Computed values

Within HSE06, TlScThF8 (Amm2) is found to have a calculated Eg^dir of 5.23 eV.
tetragonal Na2Tl4SCl4 (P4/mnc) was studied in r2SCAN+rVV10, where its density equals 5.85 g/cm³, its formation energy with respect to competing phases equals 112 meV/atom and its cohesive energy per atom equals 3.05 eV atom⁻¹.
Experimentally, LiInSe2 (Pna21) has a band gap of 2.83 eV (298 K). Within HSE06, rhombohedral lithium indium selenide (R-3m) is found to have a calculated Eg^dir of 1.87 eV.
When BaCo2Al9 (hexagonal BaFe2Al9 type, P6/mmm) is measured, the band gap is 0 eV (metallic, no gap). hexagonal BaCo2Al9 (P6/mmm) (double counting: fixed, kelvin: 600) was studied in PBEsol+DMFT at 600 K with a fixed double counting, paramagnetic, where its DMFT spectral gap in the paramagnetic state equals 0.0 eV, its effective mass enhancement from dynamical mean-field theory equals 1.1, its Sommerfeld parameter γ per f.u. in dynamical mean-field theory (DMFT) equals 4.5 mJ/(mol K²), its largest long-lived local moment of the paramagnet along a single axis from dynamical mean-field theory equals 0.0 μB and its largest single-axis instantaneous local moment from dynamical mean-field theory equals 1.29 μB.
monoclinic Lu2Ag2CdS5 (C2/m) was studied in r2SCAN, where its G equals 30 GPa and its elastic modulus equals 78 GPa.
Within an optimally tuned hybrid (PBE-based, with a spin-orbit correction), KAuCl3 (C2/m) is found to have a calculated lowest direct band gap minus fundamental band gap from the optimally tuned hybrid of 0.04 eV.
Tc2Be3B (P63/mmc) was studied in r2SCAN, where its formation energy per atom equals -0.33 eV atom⁻¹.
Experimentally, TaO2F (perovskite-type with empty A site, Pm-3m) has a band gap of 4.1 eV (powder, diffuse reflectance). Within r2SCAN+rVV10, tetragonal tantalum dioxyfluoride (P4/mmm) is found to have a calculated Eg^dir of 3.01 eV.
Within PBE, hexagonal CsKPd (P-62m) is found to have a density of 3.73 g/cm³ and a cohesive energy per atom of 1.70 eV atom⁻¹.
Measurements on MnWO4 (P2/c) find a density of 7.2 g/cm³ (huebnerite, mineral, from specific gravity). hübnerite (manganese(II) tungstate) was studied in r2SCAN+rVV10, where its density equals 7.43 g/cm³, its formation energy with respect to competing phases equals -100 meV/atom and its cohesive energy per atom equals 6.22 eV atom⁻¹.
tetragonal La2CrO4 (I4/m) was studied in r2SCAN+U, where its max. atomic moment equals 2.84 μB, its Js equals 0.00 T and its energy of the lowest non-ferromagnetic order relative to the ferromagnetic state equals -188 meV per magnetic atom.
Within a learned potential, on a structure that the potential relaxed and DFT didn't, Li2V4O9 (P4/n) is found to have a volume after relaxation with a machine-learning interatomic potential instead of DFT of 15.44 Å³ per atom, a MLIP formation energy (MLIP-relaxed structure, no DFT relaxation) of -2.467 eV atom⁻¹ and a MLP-predicted formation energy with respect to competing phases for a structure relaxed by the MLP only, without DFT of 50 meV/atom.
Within r2SCAN+U, triclinic Ba2CoMnO4 (P-1) is found to have a density of 5.60 g/cm³ and a formation energy with respect to competing phases of 86 meV/atom.
Within optB86b-vdW, orthorhombic TmO(OH) (Pmn2_1) (remark: 4f moments left out) is found to have a net magnetic moment μ of 0.00 μB per atom.
triclinic TaSeBr (P-1) (without spin polarization) was studied in r2SCAN, where its V/N equals 25.4 Å³ per atom.
tetragonal AgCuI2 (I-42d) was studied in HSE06, where its calculated Eg^dir equals 2.43 eV.
trigonal CaSi2P2F2 (P3m1) was studied in r2SCAN+rVV10, where its formation energy per atom equals -1.86 eV atom⁻¹.
Within r2SCAN+rVV10, tetragonal La4Y2Pb2C (I4/mmm) is found to have a formation energy per atom of -0.55 eV atom⁻¹.
orthorhombic potassium pyrocarbonate (Pmc2_1) was studied in r2SCAN, where its density equals 2.29 g/cm³, its formation energy with respect to competing phases equals 8 meV/atom and its cohesive energy per atom equals 5.20 eV atom⁻¹.
H6Si2O (P21) was studied in r2SCAN+D4, where its density equals 1.24 g/cm³ and its formation energy with respect to competing phases equals 54 meV/atom.
Within r2SCAN+rVV10, tetragonal Ba5In2Sb (I4/mcm) is found to have a formation energy per atom of -0.71 eV atom⁻¹.
Within r2SCAN, monoclinic K2ZnSiTe4 (C2) is found to have a calculated band-gap energy of 1.79 eV.
Within r2SCAN, orthorhombic EuRhGa3 (Cmcm) is found to have a net magnetic moment μ of 0.00 μB per atom.
Within HSE06, cubic LiYZr7O16 (F-43m) is found to have a density of 6.01 g/cm³ and a formation energy with respect to competing phases of 108 meV/atom.
Within r2SCAN+rVV10, trigonal V2WO6 (P-31m) is found to have a net magnetic moment μ of 0.44 μB per atom.
orthorhombic NaCuMn3Se4 (Pmn2_1) was studied in r2SCAN, where its formation energy per atom equals -0.88 eV atom⁻¹.
Within r2SCAN, monoclinic Li2Mn2GaTe5 (P2_1) is found to have a max. atomic moment of 4.26 μB, a Js of 0.34 T, a magnitude of the spin polarisation of the Fermi-level density of states of 100 % and an energy of the lowest non-ferromagnetic order relative to the ferromagnetic state of 13 meV per magnetic atom.
rhombohedral MnTcF6 (R-3) was studied in r2SCAN, where its density equals 4.08 g/cm³, its formation energy with respect to competing phases equals -99 meV/atom and its cohesive energy per atom equals 4.51 eV atom⁻¹.
Within r2SCAN+rVV10, monoclinic SnTaF7 (P2_1) is found to have a formation energy per atom of -3.18 eV atom⁻¹.
Within r2SCAN, tetragonal BaCrS2 (P4/nmm) is found to have a V/N of 24.4 Å³ per atom.
In experiments on Ta (Im-3m), the bulk modulus is 200 GPa (298 K, isothermal). Within PBE, Ta (Im-3m) is found to have a bulk modulus B of 196 GPa.
orthorhombic Fe2GaMoO6 (Pna2_1) was studied in r2SCAN+U, where its formation energy per atom equals -1.86 eV atom⁻¹.